Simulation summary

Formula  Symmetry  Case  Functional  Remark  Result  measured
ordered Sn0.5Ge0.5Se2  #12  +1.5% (100) biaxial strain  BEEF-vdW  -  energy difference ΔE with respect to the unstrained lattice 4.082 meV per atom; direction-averaged in-plane stress σip (positive for tension) 1.546 GPa  -
Na2LaBiSe4  P2/m  -  PET-OMat-S (machine-learned potential)  -  ΔEf -1.24 eV atom⁻¹  -
Ba2Zn4AlGaGe2  #38  -  AM05  -  density of states within about 0.2 eV of the Fermi energy 0.360 states/eV per atom  -
SnV3CGe3  #156  lattice parameters set to SnSi3CGe3 values  DFT (PBEsol)  -  density of states within about 0.2 eV of the Fermi energy 0.969 states/eV per atom; spin polarization ratio near the Fermi energy 20.12 %; maximum local spin moment 1.038 μ_B  -
ZnN6  #5  -2.4% (001) biaxial strain  DFT (PBEsol)  -  static relative permittivity 5.4  -
TiPtNiZn  #119  [100] axis strained uniaxially by -0.75%  HSE06 hybrid DFT  doubtful: the average over energy may be far from the value at the Fermi level itself, and can even change the other way  density of states within about 0.2 eV of the Fermi energy 0.104 states/eV per atom  -
In2B5N6P  #160  -  r2SCAN+SOC  -  ΔEf -0.12 eV atom⁻¹  -
hexagonal Y2O3  #164  +1.6% (0001) biaxial strain  r2SCAN meta-GGA  -  energy difference ΔE with respect to the unstrained lattice 6.188 meV per atom; direction-averaged in-plane stress σip (positive for tension) 4.477 GPa  -
As2O3  #43  -  r2SCAN meta-GGA  without LO-TO splitting  highest Γ-point phonon frequency 823 cm^-1  As2O3 (P21/c): highest zone-centre phonon 814 cm⁻¹ (Raman)
VRhSn  #216  lattice parameters set to TaRhSn values  HSE06 hybrid DFT  -  calculated minimum direct band gap 1.573 eV  -
RhRu  #221  -  r2SCAN meta-GGA  -  density ρ 11.74 g/cm³; average nearest-neighbor distance 2.656 Å; a 3.067 Å; average of the 8 shortest interatomic distances from the Ru site 2.656 Å  -
MnCo2Pd  #99  -  DFT (PBEsol)  -  polycrystalline P-wave velocity 5.617 km s⁻¹; aggregate shear-wave velocity VS 2.926 km s⁻¹; Debye temperature from elastic constants 422.7 K  -